Computed values

## (110)-oriented B1 titanium(IV) carbide surface, 15.3 Å slab
PBEsol results
E<sub>vac</sub> − E<sub>F</sub>: 3.99 eV
lab value: work function 3.7 eV ((110) face)

## ordered Cd<sub>0.8</sub>Hg<sub>0.2</sub>Te in No. 8, point defect Mg<sub>Cd</sub> (site 4 of 4), 1-in-12 replacement
PBE results
cell parameter a: 8.110 Å
lattice parameter b: 4.682 Å
cell parameter along the c axis: 19.27 Å
average of the 4 shortest interatomic distances from the doping site: 2.824 Å
relative change in volume per atom: -0.333 %

## TiCoSi in Pnma, (100) surface, 9.2 Å film
SevenNet-l3i5 (machine-learned potential) results
γ<sub>surf</sub>: 2.24 J m⁻²

## (11-20)-oriented ordered Ta<sub>0.5</sub>Nb<sub>0.5</sub>C surface in No. 187, 3.7 Å slab
PBEsol results
E<sub>vac</sub> − E<sub>F</sub>: 4.04 eV

## ordered HgSe<sub>0.25</sub>S<sub>0.25</sub>Te<sub>0.5</sub> in No. 6
Stillinger-Weber (force field) results
atomic volume: 29.9 A^3/atom

## B2 AuMg, point defect Vac<sub>Au</sub> (q = 0), cell size N<sub>atoms</sub> = 32
PBEsol results
avg. 1NN radial relaxation around the defect (+ outward, − inward): -0.034 Å
maximum host-atom displacement: 0.034 Å

## FeCo6 in R-3
PBEsol results
atomic volume: 10.5 A^3/atom

## (110)-oriented CuAl surface in No. 123, 8.2 Å slab
RPBE+D3 results
E<sub>vac</sub> − E<sub>F</sub>: 4.34 eV

## ordered GaP<sub>0.4</sub>As<sub>0.6</sub> in No. 44
PET-OMAD-S+D3(BJ) (machine-learned potential) results
shear modulus (VRH average): 40.03 GPa
Hill-averaged Young's modulus: 101.9 GPa
ν<sub>VRH</sub>: 0.273
H<sub>V</sub> (empirical estimate): 6.044 GPa
longitudinal sound speed in the polycrystalline material: 5.042 km/s
aggregate shear-wave velocity V<sub>S</sub>: 2.820 km/s

## ordered LaAu<sub>3</sub>Sn<sub>0.5</sub>Si<sub>0.5</sub>Al in No. 12
PBE results
atomic volume: 21.1 A^3/atom

## (110)-oriented CuAu-type NaBi surface, 4.9 Å slab
PBEsol results
remark: doubtful: it includes the strain energy of another functional's geometry
γ<sub>surf</sub>: 0.30 J m⁻²

## PdP2 in C2/c, (001) surface, 5.0 Å film
PBEsol results
E<sub>vac</sub> − E<sub>F</sub>: 5.08 eV

## niobium(IV) oxide (NbO<sub>2</sub>) in No. 88, point defect O<sub>i</sub> (q = 0), supercell of 24 atoms, under niobium-rich conditions
r²SCAN+rVV10 results
remark: doubtful: it includes the strain energy of another functional's geometry
formation enthalpy: 2.41 eV

## Li<sub>2</sub>GeWO<sub>6</sub> in No. 148
PBE results
conduction-band effective mass: 0.84 m0

## Zr<sub>4</sub>CN in No. 65, point defect N<sub>C</sub> (q = 0), cell size N<sub>atoms</sub> = 24
PBEsol results
near-Fermi-level density of states (DOS, window half-width ≈ 0.4 eV): 0.573 states/eV per atom

## Cs<sub>2</sub>YAgCl<sub>6</sub> in No. 225, point defect Zn<sub>Ag</sub>, 1-in-4 replacement
PBEsol results
cell parameter a: 10.57 Å
average of the 6 shortest interatomic distances from the doping site: 2.677 Å
relative change in volume per atom: 0.130 %

## natrite (disodium carbonate)
PBEsol results
formation energy: -1.79 eV per atom
lab value: formation enthalpy -1131 kJ/mol (298 K)

## In2GaAlO6 in R3
PBEsol results
directionally averaged hole effective mass (harmonic mean): 1.659 m0
shear modulus (VRH average): 86.79 GPa
Hill-averaged Young's modulus: 224.1 GPa
elastic modulus C<sub>11</sub>: 348.3 GPa
elastic modulus C<sub>12</sub>: 157.6 GPa
elastic modulus C<sub>13</sub>: 99.16 GPa

## kesterite copper zinc tin selenide in No. 82, point defect Mn<sub>Cu</sub> (site 1 of 2), 1-in-8 replacement
PBE results
cell parameter a: 5.808 Å
cell parameter along the c axis: 11.57 Å
average of the 4 shortest interatomic distances from the doping site: 2.522 Å
relative change in volume per atom: 1.604 %

## ordered Hf<sub>0.2</sub>Zr<sub>0.6</sub>Ti<sub>0.2</sub>N in No. 160
LDA results
cell parameter a: 3.149 Å
cell parameter along the c axis: 38.46 Å

## indium monoiodide (InI), (010) surface slab, approximately 12 Å thick
PBE results
ionization potential (IP): 4.41 eV

## HgSnCO in No. 160
r²SCANh results
computed electronic band gap: 0.25 eV

## platinum dialuminide (PtAl<sub>2</sub>), (110) surface slab, thickness of about 8 Å, with substitution of the outermost Al by Ni
PBEsol results
near-Fermi-level density of states (DOS, window half-width ≈ 0.2 eV): 0.702 states/eV per atom

## kesterite CZGeSe
HSE06 results
computed widest band gap in the vicinity of the Fermi level: 1.077 eV
computed energy gap between occupied and unoccupied states: 1.077 eV
lab value: band gap 1.38 eV (powder, diffuse reflectance)

## rock salt lead sulphide, point defect S<sub>Pb</sub> (q = 0), cell size N<sub>atoms</sub> = 32
PBE results
remark: doubtful
total spin magnetic moment of the cell: 2 Bohr magnetons

## Mg2ZnCd3O6 in Cm
HSE06@PBE results
computed electronic band gap: 2.08 eV

## (10-10)-oriented InAlO<sub>3</sub> surface in No. 194, 5.6 Å slab
LDA results
ionization potential (IP): 6.36 eV

## Nb3VN4 in P-6m2
MACE-MPA-0 (machine-learned potential) results
formation energy: -1.00 eV per atom

## WHfSTe3 in P3m1, V substituting for Hf, 1 in 4
rev-vdW-DF2 results
energy of substitution: 1.45 eV

## (11-20)-oriented ordered Zn<sub>0.5</sub>Hg<sub>0.5</sub>S<sub>0.5</sub>Se<sub>0.5</sub> surface in No. 156, 4.1 Å slab
PBE results
γ<sub>surf</sub>: 0.15 J m⁻²

## GST-124 (GeSb<sub>2</sub>Te<sub>4</sub>) in No. 166, point defect In<sub>Ge</sub>, 1-in-4 replacement
r2SCAN results
cell parameter a: 4.315 Å
cell parameter along the c axis: 39.29 Å
average of the 6 shortest interatomic distances from the doping site: 3.017 Å
relative change in volume per atom: 0.979 %

## MgZn<sub>5</sub>S<sub>3</sub>Se<sub>3</sub> in No. 156, point defect Vac<sub>Zn</sub> (q = 0) (site 4 of 5), 36-atom supercell, referenced to the pure elements
PET-OMat-S+D3(BJ) (machine-learned potential) results
formation enthalpy: 3.14 eV